{"compound": "Cu₂O (cuprous oxide)", "space_group": "No. 63", "method": "DFT-HSE06", "computed bandgap energy [eV]": 2.00, "experiment": "Cu2O (phase not stated): band gap 2.1 eV (298 K, from conductivity slope or optical absorption edge, not stated which)"}
{"compound": "Mg4SnSe2Te3", "space_group": "R3m", "system": "+2% biaxial strain in the (0001) plane, other dimensions held", "method": "DFT-HSE06", "computed bandgap energy [eV]": 0.44}
{"compound": "Ba2AlNbO6", "space_group": "Fm-3m", "system": "+3% uniaxial strain along [111], other dimensions held", "method": "M06-SX", "computed bandgap energy [eV]": 4.93}
{"compound": "V₂S₃ (vanadium(III) sulfide)", "space_group": "No. 167", "system": "pressurized to 4 GPa", "method": "DFT-PBEsol", "computed bandgap energy [eV]": 0.00}
{"compound": "Ca2AsPS6", "space_group": "R3", "system": "-0.5% biaxial strain in the (0001) plane", "method": "rev-vdW-DF2", "computed bandgap energy [eV]": 2.42}
{"compound": "Cu₂ZnI₄", "space_group": "No. 121", "system": "+2% [100] uniaxial strain, lateral dimensions fixed", "method": "GW (G0W0@r2SCAN)", "computed bandgap energy [eV]": 2.85, "experiment": "Cu2ZnI4 (I-42m): band gap 3.1 eV (film, optical absorption)"}
{"compound": "Ga₅N₂P₃", "space_group": "No. 44", "method": "DFT-PBEsol", "computed bandgap energy [eV]": 0.00}
{"compound": "AlB4N5", "space_group": "I-4", "system": "at 8 GPa", "method": "GFN1-xTB (tight binding)", "computed bandgap energy [eV]": 5.05}
{"compound": "TaVNi₆", "space_group": "No. 65", "system": "uniaxially strained by +3% along [100]", "method": "DFT-HSE06", "computed bandgap energy [eV]": 0.00}
{"compound": "monoclinic Ba₂BiTaO₆", "system": "uniaxially strained by -2% along [001]", "method": "HSEsol", "computed bandgap energy [eV]": 3.42, "experiment": "Ba2BiTaO6 (R-3): band gap 3.2 eV (film, 40 nm, optical absorption)"}
{"compound": "Ba2AuN", "space_group": "R-3m", "method": "DFT-HSE06", "computed bandgap energy [eV]": 1.20}
{"compound": "HfSe₂ (hafnium diselenide)", "space_group": "No. 186", "method": "LDA (VWN)", "computed bandgap energy [eV]": 0.42, "experiment": "HfSe2 (1T): band gap 1.1 eV (indirect)"}
{"compound": "ScCu2InO4", "space_group": "P-3m1", "method": "rev-vdW-DF2", "computed bandgap energy [eV]": 0.73}
{"compound": "Rb2HfIBr5", "space_group": "I4mm", "system": "+0.75% shear strain between [110] and [001]", "method": "DFT-HSE06", "computed bandgap energy [eV]": 3.79}
{"compound": "Na2AgAsS4", "space_group": "I-4", "method": "r2SCAN+D3(BJ)", "computed bandgap energy [eV]": 1.40}
{"compound": "Al₂S₂Se", "space_group": "No. 44", "system": "fixed Ga₂S₂Se cell", "method": "DFT-HSE06", "computed bandgap energy [eV]": 2.18}
{"compound": "H₄SnAs₂F₂", "space_group": "No. 12", "method": "rVV10", "computed bandgap energy [eV]": 0.00}
{"compound": "cubic BaMoO₃", "system": "uniaxially strained by -1% along [001]", "method": "HSE12s", "computed bandgap energy [eV]": 0.00}
{"compound": "Ca₃SiO₅ (tricalcium silicate)", "space_group": "No. 215", "system": "fixed Ca₃GeO₅ cell", "method": "DFT-PBEsol", "computed bandgap energy [eV]": 3.22}
{"compound": "IrPt₄", "space_group": "No. 87", "system": "+2% [110] uniaxial strain, lateral dimensions fixed", "method": "DFT-HSE06", "computed bandgap energy [eV]": 0.00}
{"compound": "Sn₂SiGe₂", "space_group": "No. 160", "system": "pressurized to 6 GPa", "method": "DFT-HSE06", "computed bandgap energy [eV]": 0.00}
{"compound": "WHfVO₆", "space_group": "No. 3", "method": "DFT-HSE06", "remark": "doubtful", "computed bandgap energy [eV]": 1.90}
{"compound": "Ca₂PdPt", "space_group": "No. 225", "method": "DFT-HSE06", "computed bandgap energy [eV]": 0.00}
{"compound": "LiInS₂ (lithium thioindate)", "space_group": "No. 156", "method": "HSEsol", "computed bandgap energy [eV]": 3.20, "experiment": "LiInS2 (orthorhombic, Pna21): band gap 3.57 eV"}